Simulation summary

At the AM05 level, the Nb-Ru-Ni compound Nb3Ru5Ni4 (space group Pmmm) ((100) in-plane biaxial strain of -1%) shows a density of states within about 0.4 eV of the Fermi energy of 0.856 states/eV per atom.
At the optB88-vdW level, the vanadium iron sulfide VFe5S8 (space group Pm) (pressurized to 20 GPa) shows a density of states within about 0.4 eV of the Fermi energy of 0.605 states/eV per atom.
At the DFT (PBEsol) level, the silver copper manganese selenide AgCu2MnSe4 (space group Ama2) shows a density of states within about 0.4 eV of the Fermi energy of 0.546 states/eV per atom, a degree of spin polarisation around EF of 42.45 %, a max. atomic spin moment ms of 2.662 μ_B and an energy per atom referenced to the I-42m atomic arrangement of 12.07 meV per atom.
At the MS2 level, CdPtSi (space group Pnma) shows a density of states within about 0.4 eV of the Fermi energy of 0.320 states/eV per atom.
According to hybrid DFT (HSE06), the manganese titanium antimonide MnTiSb2 (space group P-3m1) (120° spiral spin structure) has a density of states within about 0.4 eV of the Fermi energy of 0.375 states/eV per atom and a max. atomic spin moment ms of 3.900 μ_B.
At the TPSS level, the tungsten tantalum silicide W3TaSi8 (space group Cmmm) shows a density of states within about 0.4 eV of the Fermi energy of 0.206 states/eV per atom.
At the DFT (r2SCAN) level, TaMoSi2C4 (space group P3m1) (ordered, space group P3m1, 20% unlike pairs) shows a density of states within about 0.4 eV of the Fermi energy of 0.375 states/eV per atom.
According to BLYP, the Cr-Rh compound Cr3Rh13 (space group Amm2) (pressurized to 16 GPa) has a density of states within about 0.4 eV of the Fermi energy of 1.127 states/eV per atom and a degree of spin polarisation around EF of 5.51 %.
According to DFT (r2SCAN), ordered TaSnS3.5Se0.5 (space group P3m1) has a density of states within about 0.4 eV of the Fermi energy of 0.303 states/eV per atom.
According to DFT (PBEsol), the Ta-Nb-Co compound Ta3Nb4Co6 (space group R-3m) ((0001) in-plane biaxial strain of +1.5%, no out-of-plane cell relaxation) has a density of states within about 0.4 eV of the Fermi energy of 1.066 states/eV per atom, an energy difference ΔE with respect to the unstrained lattice of 9.542 meV per atom and a mean in-plane stress σ∥ (positive = tensile) of 7.622 GPa.
According to rMS-RPBEl, the nickel platinum silicide NiPtSi4 (space group P2_12_12) has a density of states within about 0.4 eV of the Fermi energy of 0.334 states/eV per atom.
At the DFT (r2SCAN) level, ordered LaZnAl0.75In0.25 (space group Pm) shows a density of states within about 0.4 eV of the Fermi energy of 0.524 states/eV per atom.
At the DFT (PBEsol) level, the Ag-Pd-Al compound Ag5PdAl9 (space group R3) ((10-10) in-plane biaxial strain of +2.4%) shows a density of states within about 0.4 eV of the Fermi energy of 0.299 states/eV per atom, an energy difference ΔE with respect to the unstrained lattice of 9.373 meV per atom and a mean in-plane stress σ∥ (positive = tensile) of 3.440 GPa.
According to DFT (r2SCAN), InB5P3As3 (space group Cm) (applied [100]–[010] shear of +1.5%) has a density of states within about 0.4 eV of the Fermi energy of 0.110 states/eV per atom, an energy difference ΔE with respect to the unstrained lattice of 0.904 meV per atom and a tangential stress of 1.322 GPa.
According to DFT (LDA), the Sc-Co-Sn compound ScCo2Sn (space group Pm-3m) has a density of states within about 0.4 eV of the Fermi energy of 0.728 states/eV per atom, a degree of spin polarisation around EF of 1.84 % and a max. atomic spin moment ms of 0.439 μ_B. As measured, ScCo2Sn (Fm-3m) has an ordered moment of 0.55 μB (for Co, magnetization at 5 K).
At the vdW-DF-C09 level, the Pd-Au compound PdAu (space group R-3m) (remark: doubtful: the k-mesh, or the interpolation on it, may be too coarse) shows a density of states within about 0.4 eV of the Fermi energy of 0.872 states/eV per atom.